Computed values

When LaMgNi2Ga2 [P-3m1] (at 9 GPa) is calculated with HSE06, the lowest q = 0 optical phonon frequency ν_opt (minus sign if imaginary) is 107.4 1/cm.

We ran HSE06 on Y₆PO₁₂ [R-3, no. 148] and found that its DOS within ~0.4 eV of E_F is 0.335 states/eV per atom.

We ran PBEsol on GeO₂ (germanium(IV) oxide) [Ima2, no. 46] (-1% uniaxial strain along [100]) and found that its energy relative to the unstrained structure is 0.272 meV atom⁻¹ and its σ_uniaxial (tensile > 0) is -0.434 GPa.

When RbSrCO₃F [P-6m2, no. 187] (+2% biaxial strain in the (10-10) plane) is calculated with PBEsol, the average volume per atom is 17 Å³/atom. Experiment gives unstrained RbSrCO3F (P-6m2) a volume of 16.65 Å³/atom (293 K, diffraction).

When MgCd₅Se₄Te₂ [P31m, no. 157] is calculated with PBEsol, the bulk elastic modulus is 47 GPa.

When CsLi₂TeBr [I4mm, no. 107] is calculated with r2SCAN-L, the formation energy per atom is -1.5 eV/atom.

When AuTi2As3 [P-4m2] is calculated with PET-OMat-S (machine-learned potential), the lowest q = 0 optical phonon frequency ν_opt (minus sign if imaginary) is 45.02 1/cm.

We ran TPSS on ScPdNiIn [F-43m, no. 216] and found that its average volume per atom is 16 Å³/atom.

When KNaAsH [P3m1, no. 156] is calculated with PBEsol, the elastic Debye temperature θ_D is 221.9 K.

We ran HSE06 on CuIn₃Sb₂Te₂ [P-4m2, no. 115] and found that its calculated energy band gap is 0.5 eV.

We ran LDA on CuAg₂In [I4/mmm, no. 139] and found that its calculated energy band gap is 0.0 eV.

When NiP [Cmcm] is calculated with LDA, the DOS within ~0.2 eV of E_F is 0.440 states/eV per atom and the ⟨v_F⟩ is 5.998 10⁵ m/s.

When YCuS2 [P-421m] is calculated with HSE06, the average volume per atom is 21 Å³/atom. When YCuS2 (Pnma) is measured, the volume is 21.06 Å³/atom (diffraction).

We ran PET-OMat-S (machine-learned potential) on Ag₂CdSnS₄ [Pm, no. 6] (+4.5% uniaxial strain along [100], other dimensions held) and found that its lowest q = 0 optical phonon frequency ν_opt (minus sign if imaginary) is 29.69 1/cm.

We ran PBEsol on VMo₃Ru₄ [P-6m2, no. 187] and found that its average volume per atom is 14 Å³/atom.

When Hg₃Ag [Cmmm, no. 65] is calculated with PET-OMat-S (machine-learned potential), the average volume per atom is 24 Å³/atom.

We ran r2SCAN on Zn2SiO4 [I-42m] and found that its a-axis length is 4.736 Å, its unit-cell parameter c is 7.700 Å, its ρ is 4.286 g/cm3 and its average nearest-neighbor distance is 1.730 Å. In experiments on Zn2SiO4 (willemite, R-3), the density is 4 g/cm³.

When BSi₂As [I-42d, no. 122] (-0.75% biaxial strain in the (001) plane) is calculated with HSE06 (remark: without LO-TO splitting), the highest-frequency Γ mode without LO–TO splitting is 781 1/cm.

When SnAgGe [F-43m, no. 216] (on the lattice of SnPtGe) is calculated with HSE12s, the calculated energy band gap is 0.0 eV.

We ran rSCAN on CsKNaSb [P-3m1] (-4.5% uniaxial strain along [11-20]) and found that its calculated minimum direct band gap is 0.671 eV.

We ran r2SCAN+D3(BJ) on R-diniobium pentoxide [C2/m, no. 12] (+5.4% shear strain between [010] and [001]) and found that its mean clamped-ion dielectric constant is 4.720 and its zero-frequency electronic refractive index (directional average) is 2.173. In experiments on unstrained Nb2O5 (B, C2/c), the refractive index is 2.64 (at 632.8 nm).

We ran r2SCAN on Ag₂Pt₅Cu [I4/mmm, no. 139] and found that its average volume per atom is 15 Å³/atom.

When Nb₄VMo [P-3m1, no. 164] is calculated with r2SCAN+SOC, the calculated energy band gap is 0.0 eV.

We ran HSE06+BSE on BeZn2O3 [Cmc21] and found that its 589 nm refractive index with excitonic contributions included is 1.952.

We ran PBEsol on AuNi₂Zn [I-4m2, no. 119] and found that its room-temperature resistivity is 7 micro-ohm cm.

When monoclinic disilver carbonate is calculated with r2SCAN (remark: without LO-TO splitting), the highest-frequency Γ mode without LO–TO splitting is 1515 1/cm.

We ran PBEsol on Ca₄Zn [I4/mmm, no. 139] (on the lattice of Sr4Zn) and found that its DOS within ~0.2 eV of E_F is 1.164 states/eV per atom.

When MgGa₂Se₂STe [P1, no. 1] is calculated with r2SCAN+D3(BJ)-ATM (remark: doubtful), the hole effective mass m_h* harmonically averaged over directions is 0.497 m₀.

When In4NP2As [P-4m2] is calculated with r2SCAN, the lowest q = 0 optical phonon frequency ν_opt (minus sign if imaginary) is 49.23 1/cm, the directionally averaged lattice thermal conductivity κ_L at 300 K is 19.32 W/mK, the κ_L (⊥ c, 300 K) is 20.94 W/mK, the c-axis component of the lattice thermal conductivity tensor at 300 K is 16.07 W/mK and the mean phonon thermal conductivity κ_ph at 300 K, excluding phonon-isotope scattering is 19.35 W/mK.

We ran PBEsol on SnGe2STe2 [P3m1] and found that its elastic Debye temperature θ_D is 249.7 K.

We ran PBEsol on BeTe (beryllium telluride) [P4₂/mnm, no. 136] and found that its frequency of the highest optical mode at Γ in the computed cell is 510.6 1/cm.

We ran r2SCAN on CaBi₂O₆ [P-31m, no. 162] (+1% biaxial strain in the (0001) plane) and found that its energy relative to the unstrained structure is 2.176 meV atom⁻¹ and its mean in-plane stress (negative in compression) is 2.350 GPa.